Compound  Symmetry  Case  Method  Remark  Result  experiment
inverse perovskite Sr3GeO  Pnma, #62  -  r²SCAN+rVV10  -  shear modulus 37 GPa; Young's modulus 89 GPa  -
anti-CdI2-type dititanium monoxide  -  -  r²SCAN  -  phonon-limited resistivity at 300 K along the best direction in r2SCAN 12.33 μΩ cm; ratio of the highest to the lowest resistivity by direction in r2SCAN 2.23; phonon-limited resistivity at 77 K by Ziman's formula in r2SCAN 1.15 μΩ cm; rise of the phonon-limited resistivity with temperature at 300 K in r2SCAN 0.435 % per K; Drude lifetime of the electrons at 300 K in r2SCAN 17.4 fs; plasma energy in r2SCAN 3.80 eV  -
In5As3S3  Cm, #8  -  r²SCAN  -  formation energy -0.52 eV per atom  -
Na3ErI6  C2  -  r²SCAN+rVV10  -  lowest optical vibration at Γ 35 cm⁻¹; highest vibration at Γ, with the longitudinal shift 178 cm⁻¹; mean frequency of the polar vibrations 112 cm⁻¹  -
UIrSi (uranium iridium silicide)  Pnma, #62  -  r²SCAN, with independent particles  -  film's extinction coefficient k at 193 nm 2.08; film's refractive index n at 193 nm 1.87  -
Ti3Nb2Mo intermetallic  C2/m, #12  (30-1)-oriented surface  r²SCAN  -  work function 3.47 eV  -
FeMg30GeO32  P4/mmm, #123  -  r²SCAN+U  -  density 3.75 g/cm³; energy above competing phases 55 meV/atom  -
Ruddlesden–Popper Sn2Ba3O7  -  -  Boltzmann equation in r²SCAN  -  share of the lattice thermal conductivity that is tunnelling between modes at 300 K by the Boltzmann equation in r2SCAN 5.46 %; ratio of the best direction's lattice thermal conductivity to the worst's at 300 K by the Boltzmann equation in r2SCAN 1.87; lattice thermal conductivity in r2SCAN at 300 K in the worst direction 3.35 W/(m K); mean width of the phonons, as a share of their frequency, at 300 K by the Boltzmann equation in r2SCAN 2.36 %; mean lattice thermal conductivity at 300 K by the Boltzmann equation in r2SCAN 5.29 W/(m K)  -
CuSr2GeSi2  Fmmm, #69  -  r²SCAN+rVV10  -  density 4.47 g/cm³; energy above competing phases 0 meV/atom; cohesive energy 4.20 eV/atom; states at Fermi level 0.13 per eV per atom  -
ScFeCo2  Fm-3m  (111) surface  r²SCAN  -  surface energy 2.16 J/m²  -
CdMg2SeS2  Cmc21, #36  -  DD-RSH-CAM with spin-orbit coupling  -  theoretical band gap 4.20 eV  -
Zn3BeTe4  I-42m  -  DD-RSH-CAM with spin-orbit coupling  -  theoretical band gap 2.85 eV  -
Nb3Ni intermetallic  Pm-3n, #223  (221)-oriented surface, without spin polarization  r²SCAN  -  work function 3.81 eV  -
half-Heusler PtTiGe  F-43m, #216  (111)-oriented surface  r²SCAN  -  surface energy 1.77 J/m²  -
CdCu2GeTe2Se2  C2, #5  -  r²SCAN  -  shear modulus 24 GPa; Young's modulus 62 GPa  -
BaCu2Se2 (barium copper selenide)  Pnma, #62  -  derived from AMSET without the carriers' screening of phonons (r²SCAN's bands fitted to HSE06's, with spin-orbit coupling), and from the phonons' Boltzmann equation (r²SCAN+rVV10)  -  peak figure of merit with holes at 600 K for the lattice scaled from 300 K 0.366  -
Ga2TeS2  I41md, #109  -  r²SCAN+rVV10  -  lowest optical vibration at Γ 55 cm⁻¹; highest vibration at Γ, with the longitudinal shift 392 cm⁻¹; mean frequency of the polar vibrations 132 cm⁻¹  -
TiGeO4  I41md, #109  temperature: 300  r²SCAN  -  lattice thermal conductivity along c at 300 K by the Boltzmann equation in r2SCAN 7.16 W/(m K)  -
Re2N (rhenium nitride)  P63/mmc, #194  -  the Boltzmann equation for a metal (on r²SCAN's electron-phonon coupling, with PBEsol's spin-orbit correction)  -  mean free path of electrons at 300 K in r2SCAN, with any correction for spin-orbit coupling 5.3 nm; phonon-limited resistivity at 300 K 24.39 μΩ cm; resistivity at 300 K of a square wire 8 nm wide in r2SCAN, with any correction for spin-orbit coupling 34.1 μΩ cm; Drude lifetime of the electrons at 300 K in r2SCAN, with any correction for spin-orbit coupling 7.3 fs; ratio of the highest to the lowest resistivity by direction in r2SCAN, with any correction for spin-orbit coupling 1.14; phonon-limited resistivity at 300 K along the best direction in r2SCAN, with any correction for spin-orbit coupling 23.40 μΩ cm  -
RuLuSr2O6 double perovskite  -  -  r²SCAN  without LO-TO splitting  highest zone-center phonon frequency 765 cm⁻¹  -
LiGdCl4 (lithium gadolinium chloride)  I41/a, #88  -  r²SCAN  -  volume 23.0 Å³ per atom  volume 22.91 Å³/atom (diffraction)
Ca4Cu intermetallic  C2/m, #12  -  linear response in r²SCAN  -  electron-phonon coupling λ 0.18  -
MgTi2O10P2  P21/c, #14  -  r²SCAN+U  -  density 3.27 g/cm³; energy above competing phases -9 meV/atom  -
Ga3SiCN3  Pm, #6  -  r²SCAN, for one domain at 0 K  -  size of the longitudinal piezoelectric coefficient d along c 0.0 pC/N  -